First-principles data

Task: estimate the HSE06 result for MgSrBa2Se4 (space group P2/m).
Answer: density 4.737 g/cm³, mean distance to the nearest neighbour 3.046 Å, lattice constant a 7.671 Å, lattice constant b 4.432 Å, lattice constant c 7.682 Å and β of the conventional cell 109.5 °

Q: What does r2SCAN give for Cu3Zn3Au2 (space group Pmmn) ((2+2) SL)?
A: The density is 11.65 g/cm³, the mean distance to the nearest neighbour is 2.624 Å, the lattice constant a is 3.875 Å, the lattice constant b is 7.759 Å, the lattice constant c is 7.405 Å and the mean distance from Cu to its 12 nearest neighbours is 2.679 Å.

Task: estimate the r2SCAN result for IrGe (space group Pnma).
Answer: density 14.05 g/cm³, mean distance to the nearest neighbour 2.480 Å, lattice constant a 5.564 Å, lattice constant b 3.591 Å, lattice constant c 6.266 Å and mean distance from Ir to its 10 nearest neighbours 2.722 Å
In the lab, it shows a = 5.6, b = 3.494, c = 6.287 Å (295 K, powder X-ray diffraction, on the paper's own axes).

Task: estimate the HSE06 result for RbCsBr2Cl4 (space group R-3m) ((2+2) SL).
Answer: density 3.192 g/cm³, mean distance to the nearest neighbour 2.661 Å, lattice constant a 6.295 Å, lattice constant c 47.30 Å, mean distance from Rb to its 8 nearest neighbours 3.622 Å and mean distance from Cs to its 8 nearest neighbours 3.630 Å

Q: What does PBEsol give for CdSbP (space group R3m)?
A: The density is 6.466 g/cm³, the mean distance to the nearest neighbour is 2.731 Å, the lattice constant a is 3.756 Å, the lattice constant c is 16.72 Å and the mean distance from Cd to its 3 nearest neighbours is 2.811 Å.

Q: What does HSE06 give for ZnMgS2 (space group P3m1) ((1+1) SL)?
A: The density is 2.992 g/cm³, the mean distance to the nearest neighbour is 2.376 Å, the lattice constant a is 3.926 Å, the lattice constant c is 6.392 Å, the mean distance from Zn to its 4 nearest neighbours is 2.378 Å and the mean distance from Mg to its 4 nearest neighbours is 2.427 Å.

Q: What does r2SCAN give for In2BiYO6 (space group P-3m1) ((1+1) SL)?
A: The density is 7.029 g/cm³, the mean distance to the nearest neighbour is 2.163 Å, the lattice constant a is 3.677 Å, the lattice constant c is 12.58 Å, the mean distance from Y to its 6 nearest neighbours is 2.325 Å and the mean distance from Bi to its 6 nearest neighbours is 2.397 Å.

Task: estimate the r2SCAN result for TaNbPd6 (space group P21/m) (2 + 2 superlattice).
Answer: density 12.37 g/cm³, mean distance to the nearest neighbour 2.748 Å, lattice constant a 4.867 Å, lattice constant b 4.571 Å, lattice constant c 11.01 Å and β of the conventional cell 90.00 °

Q: What does HSE06 give for SrY2Se2S2 (space group P2/m) (3 + 3 superlattice)?
A: The density is 4.022 g/cm³, the mean distance to the nearest neighbour is 2.803 Å, the lattice constant a is 6.901 Å, the lattice constant b is 12.34 Å, the lattice constant c is 7.398 Å and the β of the conventional cell is 106.6 °.

Task: estimate the r2SCAN result for Nb3Ti3Si2 (space group P21/m) ((2+2) SL).
Answer: density 6.162 g/cm³, mean distance to the nearest neighbour 2.670 Å, lattice constant a 5.280 Å, lattice constant b 5.382 Å, lattice constant c 9.076 Å and β of the conventional cell 90.10 °

Task: estimate the r²SCAN+D3(BJ) result for AuAgF4 (space group Pmmm) ((1+1) SL).
Answer: density 7.181 g/cm³, mean distance to the nearest neighbour 2.115 Å, lattice constant a 3.426 Å, mean distance from Au to its 4 nearest neighbours 2.110 Å and mean distance from Ag to its 4 nearest neighbours 2.121 Å

Task: estimate the HSE06+D3 result for Ge2InGaBi2Se2 (space group P3m1) ((2+2) SL).
Answer: density 6.297 g/cm³, mean distance to the nearest neighbour 2.587 Å, lattice constant a 4.103 Å, lattice constant c 32.76 Å, mean distance from Ga to its 4 nearest neighbours 2.529 Å and mean distance from In to its 4 nearest neighbours 2.647 Å

Task: estimate the r2SCAN result for HfTiC (space group R-3m) (2 + 2 superlattice).
Answer: density 8.814 g/cm³, mean distance to the nearest neighbour 2.168 Å, lattice constant a 6.346 Å, lattice constant c 30.90 Å, mean distance from Ti to its 3 nearest neighbours 2.126 Å and mean distance from Hf to its 3 nearest neighbours 2.244 Å

Task: estimate the r2SCAN result for La2VWN4 (space group Pmma) (2 + 2 superlattice).
Answer: density 8.419 g/cm³, mean distance to the nearest neighbour 2.151 Å, lattice constant a 5.642 Å, lattice constant b 3.525 Å, lattice constant c 11.28 Å and mean distance from W to its 4 nearest neighbours 2.010 Å

Task: estimate the r2SCAN result for Re2S2TeSe (space group Imm2) ((1+1) SL).
Answer: density 8.741 g/cm³, mean distance to the nearest neighbour 2.457 Å, lattice constant a 6.937 Å, lattice constant b 7.149 Å, lattice constant c 9.854 Å and mean distance from Te to its 3 nearest neighbours 2.788 Å

Task: estimate the PBEsol result for SnNi2Co2Si (space group Pmc21) ((1+1) SL).
Answer: density 8.861 g/cm³, mean distance to the nearest neighbour 2.351 Å, lattice constant a 3.789 Å, lattice constant b 7.386 Å, lattice constant c 5.117 Å and mean distance from Si to its 10 nearest neighbours 2.450 Å

Q: What does r2SCAN give for Au3InBi2 (space group I4/mmm)?
A: The density is 12.52 g/cm³, the mean distance to the nearest neighbour is 2.855 Å, the lattice constant a is 4.133 Å, the lattice constant c is 17.45 Å and the mean distance from Bi to its 6 nearest neighbours is 2.929 Å.

Q: What does PBEsol give for Hg2SeS (space group P-4m2) (2 + 2 superlattice)?
A: The density is 7.809 g/cm³, the mean distance to the nearest neighbour is 2.595 Å, the lattice constant a is 4.256 Å, the lattice constant c is 12.02 Å, the mean distance from Se to its 4 nearest neighbours is 2.651 Å and the mean distance from S to its 4 nearest neighbours is 2.561 Å.

Task: estimate the r2SCAN result for SnInCu6 (space group P4/nmm) ((2+2) SL).
Answer: density 9.180 g/cm³, mean distance to the nearest neighbour 2.687 Å, lattice constant a 3.837 Å, lattice constant c 15.10 Å, mean distance from Sn to its 12 nearest neighbours 2.701 Å and mean distance from In to its 12 nearest neighbours 2.698 Å

Q: What does r2SCAN give for Ta2Rh2Cu2Ni3Pt3 (space group R3m) (2 + 2 superlattice)?
A: The density is 14.54 g/cm³, the mean distance to the nearest neighbour is 2.477 Å, the lattice constant a is 5.032 Å, the lattice constant c is 45.51 Å, the mean distance from Ni to its 6 nearest neighbours is 2.446 Å and the mean distance from Pt to its 6 nearest neighbours is 2.502 Å.

Task: estimate the r2SCAN result for Ga3Al3Cu4Sc2 (space group P6/mmm) ((2+2) SL).
Answer: density 5.679 g/cm³, mean distance to the nearest neighbour 2.576 Å, lattice constant a 5.177 Å, lattice constant c 15.98 Å, mean distance from Al to its 8 nearest neighbours 2.541 Å and mean distance from Ga to its 8 nearest neighbours 2.543 Å

Q: What does r2SCAN give for Au2Ag2Pd (space group Pmmn) ((2+2) SL)?
A: The density is 14.13 g/cm³, the mean distance to the nearest neighbour is 2.814 Å, the lattice constant a is 2.900 Å, the lattice constant b is 14.24 Å, the lattice constant c is 8.146 Å and the mean distance from Au to its 12 nearest neighbours is 2.884 Å.

Task: estimate the HSE06 result for SnGeSTe (space group R3m).
Answer: density 5.500 g/cm³, mean distance to the nearest neighbour 2.767 Å, lattice constant a 4.125 Å, lattice constant c 21.58 Å and mean distance from S to its 6 nearest neighbours 2.897 Å

Task: estimate the PBEsol result for Ti2Fe2Ni2GaAl (space group P-4m2).
Answer: density 7.240 g/cm³, mean distance to the nearest neighbour 2.502 Å, lattice constant a 4.083 Å, lattice constant c 5.798 Å and mean distance from Fe to its 8 nearest neighbours 2.504 Å